Calculated properties

2H-YCuO2 (P63/mmc, no. 194), Mn substitutional on Cu, 1 in 8 by r2SCAN meta-GGA -> net magnetic moment of the simulation cell (spin only) 4 μB, maximum site-projected spin moment 3.537 μB
Cd2Zn4S3Se3 (Pm, no. 6), I substitutional on Se (site 2 of 3), 1 in 6 by HSE06 hybrid DFT (remark: doubtful: it includes the strain energy of another functional's geometry) -> ΔE_sub 2.11 eV
ZrFeCo4 (F-43m, no. 216), Al substitutional on Fe, 1 in 4 by DFT (PBEsol) -> ΔE_sub -0.99 eV
Mg4Au2Sn (R-3m, no. 166), neutral Sn monovacancy, 28-atom cell by r2SCAN meta-GGA -> density of states N(E) averaged over approximately E_F ± 0.4 eV 0.337 states/eV per atom
Zr2Pt2GeSi (R3m) by PBE0 -> G_H 74.20 GPa, polycrystalline Young's modulus (Hill) 193.9 GPa, Hill-averaged Poisson ratio 0.306, aggregate compressional wave velocity V_P 5.220 km/s, transverse acoustic velocity v_T in polycrystalline form 2.757 km/s, θ_D from the mean sound velocity 343.4 K
AuCrTe2 (R-3m, no. 166), (11-20) surface plane, 9.9 Å film by DFT (PBEsol) -> surface energy 0.44 J/m²
Ba2ThS6 (P42/nmc), (100) surface, 10.9 Å film by r²SCAN+SOC -> theoretical energy band gap 1.43 eV [experimental value: bulk Ba2ThS6 (P42/nmc): band gap 2.46 eV (optical measurement)]
laitakarite (Bi4Se3) (R-3m), C substituting for Se (3-fold site), 1 in 12 by r²SCAN+D4 -> net magnetic moment of the simulation cell (spin only) 0.000 μB, maximum site-projected spin moment 0.000 μB
neptunium (P4/nmm, no. 129), (100) surface plane, 4.6 Å film by DFT (PBEsol) -> theoretical energy band gap 0.00 eV [experimental value: bulk Np (β, P4/nmm): band gap 0 eV (metallic, no gap)]
ThCr2Si2-type RbCo2Se2 (I4/mmm, no. 139), (101) surface plane, 11.0 Å film by r2SCAN meta-GGA -> surface energy 0.42 J/m²
Ba2RuAlO6 (Fm-3m, no. 225) by LDA (VWN) (remark: not the ground state) -> density of states N(E) averaged over approximately E_F ± 0.4 eV 0.381 states/eV per atom, spin polarization near the Fermi level 10.49 %, maximum site-projected spin moment 1.274 μB
MgHgSe2 (Pmn21, no. 31), neutral interstitial O, 32-atom cell, from the pure elements by HSE06 hybrid DFT (remark: doubtful: it includes the strain energy of another functional's geometry) -> defect formation energy -0.73 eV